1. InGaAlN3 (space group P3m1): PBE mean atomic volume 13 Å^3/atom
2. h-BN (space group P63/mmc), +2.4% biaxial strain in the (0001) plane: rVV10 mean atomic volume 10 Å^3/atom [observed: unstrained BN (P63/mmc): volume 9.04 Å³/atom (diffraction)]